- ZrMn<sub>5</sub>Si<sub>8</sub>O<sub>24</sub> in C222: r²SCAN+U+rVV10 cell volume per atom 10.7 Å3/atom
- silver vanadium fluoride AgVF<sub>6</sub> in R-3: r²SCAN+rVV10 cell volume per atom 11.8 Å3/atom
- rubidium molybdenum rhenium arsenide RbMoRe<sub>2</sub>As<sub>3</sub> in P2<sub>1</sub>/m: r²SCAN+rVV10 cell volume per atom 23.9 Å3/atom
- intermetallic VMoRe<sub>2</sub> in Fm-3m, spin polarisation off: r²SCAN cell volume per atom 14.5 Å3/atom
- intermetallic Sm<sub>2</sub>Bi in Pnma: r²SCAN cell volume per atom 31.6 Å3/atom
- CdBiS<sub>2</sub>Br in C2/m: r²SCAN+rVV10 cell volume per atom 24.8 Å3/atom [expt.: volume 24.94 Å³/atom (293 K, diffraction)]
- yttrium thorium hydride YTh<sub>2</sub>H<sub>6</sub> in I4/mmm: r²SCAN+rVV10 cell volume per atom 12.9 Å3/atom
- thulium scandium oxide TmScO<sub>3</sub> in R32: r²SCAN cell volume per atom 12.7 Å3/atom
- rubidium gold tin oxide Rb<sub>3</sub>AuSn<sub>2</sub>O<sub>3</sub> in P-3m1: vdW-DF3-opt2 cell volume per atom 26.0 Å3/atom
- CsKFe2S4 in Cmc21: r²SCAN cell volume per atom 28.3 Å3/atom
- K2GdUO6 in Fm-3m: r²SCAN+U cell volume per atom 16.1 Å3/atom
- ordered Ba<sub>0.5</sub>Ca<sub>0.5</sub>Cl<sub>2</sub> in P2<sub>1</sub>/c: r²SCAN+rVV10 cell volume per atom 30.0 Å3/atom